{"compound": "t-zirconium oxide", "method": "vdW-DF-cx", "calculated Eg [eV]": 3.89, "measured": "band gap = 5.8 eV (tetragonal)"}
{"compound": "rhombohedral TiO2 (titania)", "space_group": "R32, rhombohedral", "system": "lattice fixed to that of SnO2", "method": "DFT-HSE06", "calculated Eg [eV]": 4.67, "measured": "unstrained TiO2 (phase not stated): band gap = 3.22 eV"}
{"compound": "trigonal HgSnSb2Te5", "space_group": "P3m1, trigonal", "system": "lattice fixed to that of HgGeSb2Te5", "method": "rev-vdW-DF2", "calculated Eg [eV]": 0.00}
{"compound": "rutile magnesium fluoride", "system": "(001) biaxial strain, ε∥ = -3.6%, ε⊥ = 0", "method": "GW (G0W0@LDA)", "calculated Eg [eV]": 12.29, "measured": "unstrained MgF2 (P42/mnm): band gap = 12.2 eV"}
{"compound": "β-silicon nitride", "system": "+2.25% axial strain in the [0001] direction", "method": "HSE06@PBE", "calculated Eg [eV]": 5.22, "measured": "unstrained Si3N4 (amorphous): band gap = 5.0 eV (approximate value)"}
{"compound": "orthorhombic HfTiN", "space_group": "Pmn21, orthorhombic", "system": "-1.6% axial strain in the [010] direction", "method": "DFT-r2SCAN", "calculated Eg [eV]": 0.00}
{"compound": "orthorhombic La2YScO6", "space_group": "Amm2, orthorhombic", "system": "pressurized to 15 GPa", "method": "DFT-HSE06", "calculated Eg [eV]": 4.90}
{"compound": "In3GaTe2Se2", "space_group": "C2", "method": "DFT-PBEsol", "calculated Eg [eV]": 0.00}
{"compound": "rhombohedral In2Al2Sb3As", "space_group": "R3m, rhombohedral", "system": "lattice fixed to that of Ga2Al2Sb3As", "method": "HSEsol", "calculated Eg [eV]": 0.56}
{"compound": "h-boron nitride", "space_group": "P63/mmc, hexagonal", "system": "(0001) biaxial strain, ε∥ = +1%, ε⊥ = 0", "method": "GW (G0W0@PBE)", "calculated Eg [eV]": 4.77, "measured": "unstrained BN (P63/mmc): optical gap = 5.96 eV (deep-UV photoluminescence)"}
{"compound": "In2Ga2AsSb3", "space_group": "Cm", "system": "+1% biaxial strain in the (001) plane", "method": "DFT-PBEsol", "calculated Eg [eV]": 0.00}
{"compound": "rhombohedral Ge2O3H2", "space_group": "R-3, rhombohedral", "system": "[11-20], [1-100] shear strain component = +0.75%", "method": "rev-vdW-DF2", "calculated Eg [eV]": 4.24}
{"compound": "Pb3S2Se", "space_group": "P-3m1", "method": "DFT-HSE06", "calculated Eg [eV]": 0.67}
{"compound": "ZrSnS4", "system": "sheet, +1% biaxial strain in its plane", "method": "HSE06@PBE", "calculated Eg [eV]": 1.18}
{"compound": "monoclinic Zn2Hg2Se3Te", "space_group": "Pm, monoclinic", "system": "pressurized to 4 GPa", "method": "vdW-DF2", "calculated Eg [eV]": 0.00}
{"compound": "trigonal Mg2Cd2Se3Te", "space_group": "P3m1, trigonal", "method": "PBE0", "calculated Eg [eV]": 2.50}